First-principles data

When rhombohedral Pd₃PtSc₂ (R3̄m) is calculated with HSE, the calculated band-gap energy is 0.0 eV. When orthorhombic SiSn (Pnnm) is calculated with GGA-PBEsol (remark: doubtful: the gap is so narrow that the bands may be crossed or inverted), the calculated band-gap energy is 0.1 eV. We ran PBEsol+DMFT on hexagonal C₂GeSTi₄ (P6̄m2) and found that its calculated band-gap energy is 0.0 eV. We ran WC on stannite copper cadmium tin sulphide (I4̄2m) and found that its calculated band-gap energy is 0.0 eV. In experiments on it, the band gap is 1.38 eV. We ran HSE on rhombohedral Cl₆Na₂RbRh (R3) and found that its calculated band-gap energy is 3.6 eV. We ran HSE on monoclinic CdMgS₂Se₂Zn₂ (C2) (-2.25% biaxial strain in the (001) plane) and found that its calculated band-gap energy is 2.7 eV. When orthorhombic Nb₃Ni₂Ta (Amm2) (-2.4% biaxial strain in the (100) plane, other dimensions held) is calculated with r²SCAN, the calculated band-gap energy is 0.0 eV. When BaPtNi (Imma) is calculated with HSE, the calculated band-gap energy is 0.0 eV. We ran HSE on Mg2HgZnTe4 (Pmm2) (+1.6% biaxial strain in the (100) plane, other dimensions held) and found that its calculated band-gap energy is 1.6 eV. When GaAlB3N5 (R3m) (+1.5% biaxial strain in the (0001) plane, other dimensions held) is calculated with HSEsol, the calculated band-gap energy is 3.8 eV. When marcasite FeS2 (Pnnm) (at 2 GPa) is calculated with B1WC, the calculated band-gap energy is 2.2 eV. When β-cobalt monoaluminide (+4.5% shear strain between [001] and [110]) is calculated with GGA-PBEsol, the calculated band-gap energy is 0.0 eV. When unstrained CoAl (Pm-3m) is measured, the band gap is 0 eV (metallic, no gap). When monoclinic GaPS₂Se₂ (C2) is calculated with HSE, the calculated band-gap energy is 2.8 eV. When tetragonal Al₃GaN₄ (P4̄m2) (+1% biaxial strain in the (100) plane) is calculated with HSE, the calculated band-gap energy is 4.4 eV. Experimentally, Al0.75Ga0.25N (alloy, wurtzite, P63mc) has a band gap of 5.25 eV (film, 300 K, deep-UV photoluminescence). We ran HISS on tetragonal NbO₄Sr₂ (I4/mmm) (at 20 GPa) and found that its calculated band-gap energy is 0.0 eV. When In3B2As5 (Imm2) is calculated with HSEsol, the calculated band-gap energy is 0.6 eV.